Simulation summary

Calculations on AgAl2S4 (P-42m) (+1.5% biaxial strain in the (001) plane) with r2SCAN+D3(BJ)-ATM yield a volume per atom of 22.0 Å³ per atom.

With DFT-r2SCAN, we obtain for VS2 (P42/mnm) (+2.25% shear strain between [001] and [110]) an average distance from each atom to its closest neighbor of 2.286 angstrom, a minimum first-shell distance around S of 2.281 angstrom and a maximum distance from S to its first-shell neighbors of 2.394 angstrom.

Calculations on C11H17NSe3 (P1) with DFT (LDA) (remark: doubtful: it includes the strain energy of another functional's geometry) yield a ΔEf of -0.07 eV atom⁻¹.

With DFT-PBEsol, we obtain for Cu2SnAs2 (I-42d) an electronic DOS in a window of about ±0.2 eV centered on the Fermi energy of 0.090 states/eV per atom.

With DFT-PBEsol, we obtain for TiVNi2Si4 (I4/mmm) an electronic DOS in a window of about ±0.4 eV centered on the Fermi energy of 0.633 states/eV per atom and a relative energy vs. the P4/mmm ordering with 33% heteroatomic pairs of 11.56 meV/atom.

Calculations on ordered Ge0.5Si0.5O2 (C2221) (+1% biaxial strain in the (010) plane) with PET-OMat-S (machine-learned potential) yield a volume per atom of 15.6 Å³ per atom.

With DFT-r2SCAN, we obtain for V7W5 (Cmmm) (on the lattice of Ta7W5) an average distance from each atom to its closest neighbor of 2.797 angstrom and a V-site bond distance averaged over the first neighbor shell of 2.983 angstrom.

Calculations on CoNiCl6 (P-31m) (+2% uniaxial strain along [0001]) with rev-vdW-DF2 yield a spin polarization ratio near the Fermi energy of 97.91 %, a largest local spin magnetic moment μ_spin of 0.750 Bohr magnetons, a strain energy per atom of 2.030 meV/atom and a uniaxial stress σ (positive in tension) of 1.796 GPa.

With DFT-PBEsol, we obtain for Cu2FeSnS4 (CFTS) (Fmm2) a calculated band gap Eg of 0.00 eV. When Cu2FeSnS4 (I-42m) is measured, the band gap is 1.3 eV.

Calculations on Pt10NiPd (P2/m) with r2SCAN+rVV10 yield a magnetic moment of 0.16 μB/atom.

Calculations on Sc4N2Te3 (Pnma) with r2SCANh yield a calculated band gap Eg of 1.84 eV.

Calculations on Ti2MoRh (Pm-3m) with rSCAN yield an electronic DOS in a window of about ±0.4 eV centered on the Fermi energy of 0.728 states/eV per atom.

Calculations on AgCu2Al4 (R-3m) (at 4 GPa) with PET-OMAD-S (machine-learned potential) yield a volume per atom of 14.2 Å³ per atom.

Calculations on Bi2WO6 (bismuth tungstate) (Aea2) (+1% biaxial strain in the (100) plane) with DFT-HSE06 yield a unit-cell parameter a of 5.468 angstrom, a b of 16.86 angstrom, a c lattice constant of 5.599 angstrom, a theoretical density of 8.981 g/cm^3, an average distance from each atom to its closest neighbor of 1.959 angstrom and a minimum first-shell distance around O of 1.779 angstrom. When Bi2WO6 (Aea2) is measured, a = 5.461 Å (nanostructure, powder XRD, on the paper's own axes). When unstrained Bi2WO6 (Pca21) is measured, the density is 9.5 g/cm³.

Calculations on Na2IrF6 (sodium hexafluoroiridate(IV)) (P-31m) (at 5 GPa) with PBEsol+SOC yield a magnetic moment of 0.03 μB/atom.

Calculations on MgSn3O4 (P4mm) with rev-vdW-DF2 yield a volume per atom of 17.9 Å³ per atom.

Calculations on SrO2 (strontium peroxide) (I4/mmm) (at 9 GPa) with DD-RSH-CAM yield a calculated Eg^dir of 6.511 eV.

With r2SCAN+rVV10, we obtain for Ta5VRhNi (P1) (P1 order with 58% unlike pairs) (remark: doubtful: it includes the strain energy of another functional's geometry) a total-energy difference E − E(ordered Pmm2) of 3.444 meV/atom.

Calculations on MnPt3 (P4/mmm) (+2.4% biaxial strain in the (001) plane, other dimensions held) with SevenNet-0 (machine-learned potential) yield a strain energy per atom of 16.95 meV/atom and a ⟨σ∥⟩ (tension positive) of 6.694 GPa.

With DFT-PBEsol, we obtain for FeIr3 (Pm-3m) (-0.8% uniaxial strain along [001]) a magnetic moment of 0.00 μB/atom.

Calculations on Ac2Sc4O8IBr (I4/mmm) with DFT-r2SCAN yield an average electron effective mass of 0.83 m_0.

With MEAM (force field), we obtain for Pd2Cu13 (P-1) (-1.5% biaxial strain in the (001) plane) a strain energy per atom of 3.025 meV/atom and a ⟨σ∥⟩ (tension positive) of -2.767 GPa.

Calculations on LiH3N3C3Se3Cl (R3m) (at 2 GPa) with rev-vdW-DF2 yield a calculated band gap Eg of 0.72 eV.

With HSE06+D3(BJ), we obtain for C13H16Ru (P-1) (at 2 GPa) (remark: without LO-TO splitting) a highest Γ-point phonon frequency of 3256 cm-1.